| compound | symmetry | system | experiment | theory | result |
|---|---|---|---|---|---|
| B$_2$PN | Cmm2, #35 | Pmm2 ordering, 67% unlike pairs | - | rev-vdW-DF2 | cell volume per atom 13 Å3/atom |
| NbAs2 | C2/m | +1.2% biaxial strain in the (001) plane | unstrained NbAs2 (C2/m): band gap = 0 eV (a metal, no gap) | DFT (LDA) | theoretical band-gap energy 0.0 eV |
| AuHf$_3$N | Pm-3m, #221 | ε$_{biax}$ = -2% in the (110) plane | - | r2SCAN+D3(BJ)-ATM | DOS near E$_F$ (about ±0.2 eV) 0.524 states/eV per atom; E(ε) − E(0) 14.00 meV atom⁻¹; average in-plane stress (tensile positive) -6.916 GPa |
| Ag$_3$Pt | I4/mmm, #139 | - | - | BLYP | DOS near E$_F$ (about ±0.2 eV) 0.291 states/eV per atom; avg. Fermi velocity v$_F$ 9.378 10⁵ m/s |
| CdKRbO$_2$ | I4mm, #107 | ε$_{biax}$ = +3% in the (001) plane | - | HSE06+BSE | median optical transition energy E$_{med}$ 5.804 eV |
| ordered Fe$_5$Al$_{0.5}$Ga$_{2.5}$ | Immm, #71 | - | - | DFT-PBEsol | magnetization M 1.2 μ_B/atom |
| NbSrNO$_2$ | P4/mmm, #123 | - | - | PET-MAD-S 1.6 (machine-learned potential) | Debye characteristic temperature from elastic data 620.6 K |
| ordered Mg$_{0.2}$Cd$_{0.4}$Zn$_{0.4}$O | I-4m2, #119 | ε$_{biax}$ = -0.8% in the (001) plane | - | SCAN+rVV10 | cell volume per atom 13 Å3/atom |